Computed values

CaAgSn3 [I4mm] / r2SCAN / volume 27.4 Å³/atom
MgZn3S2Se2 [R3m] / MACE-MPA-0+D3(BJ) (machine-learned potential) / volume 21.9 Å³/atom
Rb₂InBiBr₅Cl [P1] / CAM-B3LYP / volume 41.6 Å³/atom
Rb2CdZrO4 [I-4] / MACE-MPA-0 (machine-learned potential) / volume 21.2 Å³/atom
YZnGa [P6₃mc], pressure: 8 GPa / MS2 / volume 18.1 Å³/atom
NbWSiP [Imm2] / HSE06 / volume 15.2 Å³/atom
CdSnSeO₆ [P312] / LDA / volume 11.7 Å³/atom
BaFeO₃ [Pm3̄m], biaxial ε_∥ = -2.25%, (001) plane / r2SCAN / volume 12.0 Å³/atom; vs lab value: unstrained BaFeO3 (R3m): volume 13.08 Å³/atom (293 K, diffraction)
BeCu2SnTe4 [I-42m] / PBEsol / volume 26.3 Å³/atom
ordered ZnS₀.₇₅Se₀.₂₅ [Pmm2] / r²SCAN+D4 / volume 20.1 Å³/atom
InSn [I4₁/amd] / HSEsol / volume 25.9 Å³/atom
3R-CuInO₂ / TM / volume 13.8 Å³/atom; vs lab value: volume 13.60 Å³/atom (diffraction)
Ga₆PAs₄Sb [P3m1] / PET-OMAD-S (machine-learned potential) / volume 23.2 Å³/atom
Z-phase TaCrN [P4/nmm] / HSE12s / volume 10.8 Å³/atom
Li₂BaTiO₄ [I4̄2m] / r2SCAN / volume 13.3 Å³/atom
Ge5S4Se [R-3m] / r²SCAN+rVV10 / volume 19.9 Å³/atom